{"compound": "CaMn3O6", "space_group": "P21/c", "method": "r²SCAN+U", "cell volume per atom [A^3/atom]": 10.9, "experiment": "volume 10.85 Å³/atom (diffraction)"}
{"compound": "trigonal NaSmMgCl6", "space_group": "No. 163", "method": "r²SCAN+rVV10", "cell volume per atom [A^3/atom]": 25.6}
{"compound": "tetragonal NbRh4In3", "space_group": "No. 139", "method": "DFT-r2SCAN", "cell volume per atom [A^3/atom]": 16.3}
{"compound": "Ca2CuSn2", "space_group": "C2/m", "method": "DFT-r2SCAN", "cell volume per atom [A^3/atom]": 25.3}